At the r2SCAN meta-GGA level, Y2Ta3Ge4 in P41212 shows a mean atomic volume of 18.6 Å3/atom. At the r2SCAN meta-GGA level, Ni4Al2Ti9O25 in P21/m shows a mean atomic volume of 11.0 Å3/atom. According to HSE06+D3, orthorhombic Cd5(SH)2S3BrCl in Cmc2_1, No. 36 has a mean atomic volume of 23.6 Å3/atom. According to GGA-PBEsol, HfTi2Nb2C4As in P63/mmc has a mean atomic volume of 12.0 Å3/atom. According to r2SCANh, triclinic Mn11ScGe11O33(BO3) in P1, No. 1 has a mean atomic volume of 11.6 Å3/atom. Experimentally, Er2RhSi3 (P63/mmc) has a volume of 18.42 Å³/atom (diffraction). According to r2SCAN+rVV10, hexagonal erbium rhodium silicide (Er2RhSi3) in P6_3/mmc, No. 194 has a mean atomic volume of 18.3 Å3/atom. According to r2SCANh, rhombohedral strontium bismuth aluminum oxide (Sr3Bi2Al2O3) in R32, No. 155 has a mean atomic volume of 24.4 Å3/atom. At the r2SCAN meta-GGA level, orthorhombic yttrium beryllium sulfide (Y2BeS4) in Pnma, No. 62 shows a mean atomic volume of 22.7 Å3/atom. According to r2SCAN meta-GGA, tetragonal lithium hafnium tantalum nitride (LiHf2TaN4) in P4/mmm, No. 123 has a mean atomic volume of 10.7 Å3/atom. At the r2SCAN meta-GGA level, tetragonal NaBa2Th2Os6Si6 in I4/mmm, No. 139 shows a mean atomic volume of 22.3 Å3/atom. At the r2SCAN meta-GGA level, cubic Ba8Hf3Sb4O24 in Pm-3m, No. 221 shows a mean atomic volume of 14.5 Å3/atom. According to r2SCAN meta-GGA, Ta4W3As2 in I4/mmm has a mean atomic volume of 17.1 Å3/atom. At the r2SCAN meta-GGA level, trigonal Hf3GeSe7 in P-3, No. 147 shows a mean atomic volume of 25.9 Å3/atom. According to r2SCAN+rVV10, KNaCaO2 in P-3m1 has a mean atomic volume of 17.9 Å3/atom. At the r2SCAN+rVV10 level, Cs6Ag3Ta2SbTe8Se4 in Fddd shows a mean atomic volume of 38.2 Å3/atom. Experimentally, ScAuSn (F-43m) has a volume of 22.04 Å³/atom (diffraction). According to r2SCAN meta-GGA, half-Heusler ScAuSn in F-43m has a mean atomic volume of 22.5 Å3/atom.